DFT results

## C15b MgNi4Y
PBEsol results
near-Fermi-level density of states (DOS, window half-width ≈ 0.2 eV): 0.857 states/eV per atom

## Nb2NiV (Ama2, no. 40)
r2SCAN results
near-Fermi-level density of states (DOS, window half-width ≈ 0.2 eV): 1.283 states/eV per atom

## Ge2RuZr2 (P4/mbm, no. 127)
PBEsol results
near-Fermi-level density of states (DOS, window half-width ≈ 0.2 eV): 0.342 states/eV per atom

## GdPd2In3 (P6/mmm)
MGGAC results
near-Fermi-level density of states (DOS, window half-width ≈ 0.2 eV): 0.416 states/eV per atom
spin polarization near the Fermi level: -9.55 %
largest single-site spin moment (m_max): 6.923 μ_B

## BCo6Ga2 (P-62m, no. 189), nonmagnetic calculation
PBEsol+SOC results
near-Fermi-level density of states (DOS, window half-width ≈ 0.2 eV): 1.815 states/eV per atom
relative energy (reference: run with ferromagnetic initial moments): 60.10 meV per Co atom

## WCo (Pmma)
vdW-DF3-opt1 results
near-Fermi-level density of states (DOS, window half-width ≈ 0.2 eV): 0.834 states/eV per atom
⟨vF⟩: 4.048 10⁵ m/s

## La2Pd2Tl (P4/mbm, no. 127), under 4.5 GPa pressure
WC results
remark: doubtful
near-Fermi-level density of states (DOS, window half-width ≈ 0.2 eV): 0.542 states/eV per atom

## BaPb (P63/mmc, no. 194)
vdW-DF-C09 results
remark: doubtful
near-Fermi-level density of states (DOS, window half-width ≈ 0.2 eV): 1.320 states/eV per atom
⟨vF⟩: 3.399 10⁵ m/s

## FeRhAu (P4/nmm)
PBEsol results
near-Fermi-level density of states (DOS, window half-width ≈ 0.2 eV): 1.005 states/eV per atom
spin polarization near the Fermi level: -10.06 %
largest single-site spin moment (m_max): 2.748 μ_B
MAE (positive for easy axis): 0.149 meV per atom
volumetric magnetocrystalline anisotropy Kmc (positive for easy axis, negative for easy plane): 1.696 MJ/m³
orbital moment m_orb of the most strongly magnetic element: 0.053 μ_B

## Fe4NiPt4 (I4/mmm, no. 139)
PBEsol results
near-Fermi-level density of states (DOS, window half-width ≈ 0.2 eV): 1.051 states/eV per atom
spin polarization near the Fermi level: -51.80 %
largest single-site spin moment (m_max): 2.865 μ_B

## Ag5Al3 (P3m1, no. 156)
HISS results
remark: doubtful
near-Fermi-level density of states (DOS, window half-width ≈ 0.2 eV): 0.203 states/eV per atom

## NbV (Pmm2, no. 25)
PBEsol results
near-Fermi-level density of states (DOS, window half-width ≈ 0.2 eV): 1.608 states/eV per atom
GH: 24.21 GPa
Young's modulus (Voigt–Reuss–Hill average): 69.57 GPa
Poisson's ratio from the Hill-averaged bulk and shear moduli: 0.437
polycrystalline P-wave velocity: 5.267 km/s
polycrystalline shear wave velocity: 1.761 km/s
expt.: NbV (alloy, Im-3m): shear modulus = 39.7 GPa (Hill average of constants from in-situ neutron diffraction), Young's modulus = 109.7 GPa (Hill average of constants from in-situ neutron diffraction), Poisson's ratio = 0.381 (Hill average of constants from in-situ neutron diffraction)

## Fe4HfPd (F-43m, no. 216)
PBEsol+SOC results
near-Fermi-level density of states (DOS, window half-width ≈ 0.2 eV): 0.976 states/eV per atom
largest single-site spin moment (m_max): 2.139 μ_B
largest single-atom μ_orb (magnitude): 0.057 μ_B

## N4RuTi2V (P-6m2, no. 187)
MS-PBEl results
near-Fermi-level density of states (DOS, window half-width ≈ 0.2 eV): 0.298 states/eV per atom

## AlAu4GaLa2Zn2 (C222, no. 21), +1.8% [100]/[010] shear strain
PBEsol results
remark: doubtful: the k-mesh, or the interpolation on it, may be too coarse
near-Fermi-level density of states (DOS, window half-width ≈ 0.2 eV): 0.632 states/eV per atom

## CaCuO2 (P4/mmm, no. 123), +5.4% [001]/[100] shear strain
r2SCAN results
near-Fermi-level density of states (DOS, window half-width ≈ 0.2 eV): 0.173 states/eV per atom
⟨vF⟩: 6.796 10⁵ m/s
strain energy: 4.359 meV per atom
shearing stress (τ): 2.238 GPa

## CoRu8 (I4/mmm, no. 139)
HSE06 results
near-Fermi-level density of states (DOS, window half-width ≈ 0.2 eV): 0.831 states/eV per atom

## Al3Fe2Pt (P4/mmm, no. 123)
HSE06 results
near-Fermi-level density of states (DOS, window half-width ≈ 0.2 eV): 0.237 states/eV per atom
spin polarization near the Fermi level: 5.98 %
largest single-site spin moment (m_max): 0.060 μ_B

## AsPdRh (P4/nmm, no. 129)
PBEsol results
near-Fermi-level density of states (DOS, window half-width ≈ 0.2 eV): 0.147 states/eV per atom
GH: 29.76 GPa
Young's modulus (Voigt–Reuss–Hill average): 84.68 GPa
C11: 237.8 GPa
C12: 146.0 GPa
C13: 138.8 GPa

## Al3Mo2Cu (P4/mmm), -2% biaxial strain in the (001) plane
r2SCAN results
near-Fermi-level density of states (DOS, window half-width ≈ 0.2 eV): 0.513 states/eV per atom
mean biaxial stress (tension positive): -5.130 GPa

## Ba2PdHg3Ga4 (P-4m2), on the lattice of Ba2PdAu3Ga4
WC results
near-Fermi-level density of states (DOS, window half-width ≈ 0.2 eV): 0.481 states/eV per atom

## Cr5Ni3 (Cmmm, no. 65)
rVV10 results
near-Fermi-level density of states (DOS, window half-width ≈ 0.2 eV): 1.029 states/eV per atom

## Pt3Rh3Ti2 (R-3m, no. 166)
PBEsol results
near-Fermi-level density of states (DOS, window half-width ≈ 0.2 eV): 0.573 states/eV per atom

## Al4CaLa (F-43m, no. 216)
r2SCAN results
near-Fermi-level density of states (DOS, window half-width ≈ 0.2 eV): 0.631 states/eV per atom

## Au2NiSn (R3m, no. 160)
PBEsol results
near-Fermi-level density of states (DOS, window half-width ≈ 0.2 eV): 0.546 states/eV per atom
⟨vF⟩: 6.211 10⁵ m/s

## Sc4Se3Ti (Cmmm, no. 65)
r2SCAN results
remark: not the ground state
near-Fermi-level density of states (DOS, window half-width ≈ 0.2 eV): 0.601 states/eV per atom
spin polarization near the Fermi level: 6.36 %
largest single-site spin moment (m_max): 1.793 μ_B

## La2Zn2Cu (C2/m)
r2SCAN results
near-Fermi-level density of states (DOS, window half-width ≈ 0.2 eV): 0.721 states/eV per atom

## AsCuPZr2 (P3m1, no. 156), under 7.5 GPa pressure
r2SCAN results
remark: doubtful: the cell may not be fully relaxed
near-Fermi-level density of states (DOS, window half-width ≈ 0.2 eV): 0.498 states/eV per atom

## LaPd2Sb (Fm-3m)
r2SCAN results
near-Fermi-level density of states (DOS, window half-width ≈ 0.2 eV): 0.318 states/eV per atom
⟨vF⟩: 5.304 10⁵ m/s

## Cu3Ti (Pm-3m, no. 221), lattice fixed to that of TiPd3
HISS results
near-Fermi-level density of states (DOS, window half-width ≈ 0.2 eV): 0.486 states/eV per atom
spin polarization near the Fermi level: 31.01 %
largest single-site spin moment (m_max): 1.694 μ_B

## RuTa2 (C2/m, no. 12)
r²SCAN+SOC results
near-Fermi-level density of states (DOS, window half-width ≈ 0.2 eV): 0.645 states/eV per atom

## BaLa4Y4 (I4/mmm, no. 139), lattice fixed to that of BaEu4Y4
PBEsol results
near-Fermi-level density of states (DOS, window half-width ≈ 0.2 eV): 1.552 states/eV per atom
GH: 18.93 GPa
Young's modulus (Voigt–Reuss–Hill average): 46.43 GPa
C11: 57.29 GPa
C12: 3.97 GPa
C13: 21.65 GPa